First-principles data

YAlOSe2 (space group P4/nmm)
functional: HISS+SOC
computed lowest direct bandgap: 2.449 eV
harmonic average of the effective mass of holes over crystal directions: 0.456 m0

monoclinic PtTeI₂ (space group P2₁/m)
functional: GW (G₀W₀@PBE)
computed band gap: 1.24 eV

RuCo2Ni2 (space group R-3m), -0.8% biaxial strain in the (0001) plane
functional: MACE-MPA-0 (machine-learned potential)
strain energy E_s: 2.471 meV atom⁻¹
average in-plane stress (tensile positive): -4.282 GPa

cubic PtNiSi (space group F4̄3m)
functional: LAK
density of states N(E) averaged over approximately E_F ± 0.2 eV: 0.522 states/eV per atom
⟨v_F⟩: 5.508 10⁵ m/s

hexagonal AuCd₅ (space group P6̄2m)
functional: HSE
density of states N(E) averaged over approximately E_F ± 0.2 eV: 0.190 states/eV per atom

monoclinic ordered MoS₁.₅Se₀.₅ (space group Pm)
functional: PET-MAD-S 1.6 (machine-learned potential)
remark: doubtful: it includes the strain energy of another functional's geometry
formation energy from the elements: -0.78 eV atom⁻¹

tetragonal Zr₃GeO₈ (space group I4̄2m), +2.25% shear strain between [001] and [110]
functional: HISS
computed lowest direct bandgap: 6.847 eV

monoclinic ordered AuBr₁.₅Cl₀.₅ (space group Pm)
functional: r2SCAN+D3(BJ)
bulk modulus B_0: 19 GPa

hexagonal Ti₂ZrC (space group P6₃/mmc)
functional: HSE
cell volume per atom: 15.5 Å^3/atom

trigonal Ti₂SnPtS₈ (space group P3m1)
functional: rVV10
cell volume per atom: 20.7 Å^3/atom

C15 ZrCr2 (space group Fd-3m)
functional: GGA-PBEsol
cell volume per atom: 14.6 Å^3/atom
measured: volume = 15.65 Å³/atom (diffraction)

tetragonal YScCu (space group I4mm), on the lattice of YScAg
functional: r²SCAN
net magnetic moment μ: 0.00 μB per atom

trigonal Mn₅Hg₃S₈ (space group P3m1)
functional: WC
remark: not the ground state
density of states N(E) averaged over approximately E_F ± 0.4 eV: 0.106 states/eV per atom
spin polarization near the Fermi level: -25.94 %
largest on-site spin moment: 4.595 μB

rhombohedral In₅Al₂AsSb₆ (space group R3m)
functional: PET-OMAD-S (machine-learned potential)
elastic stiffness coefficient c44: 20.52 GPa
Poisson's ratio (Hill): 0.287
Vickers hardness predicted by an empirical model: 3.434 GPa
polycrystalline longitudinal elastic wave velocity v_l: 3.788 km/s
transverse sound velocity v_t of the polycrystalline aggregate: 2.069 km/s
Debye temperature derived from elastic moduli: 216.4 K

gray arsenic, -3% uniaxial strain along [11-20], other dimensions held
functional: rVV10
density of states N(E) averaged over approximately E_F ± 0.2 eV: 0.124 states/eV per atom
strain energy E_s: 8.419 meV atom⁻¹
uniaxial stress σ (positive in tension): -3.839 GPa

cubic LiNbIrGa (space group F4̄3m)
functional: r²SCAN
formation energy from the elements: -0.70 eV atom⁻¹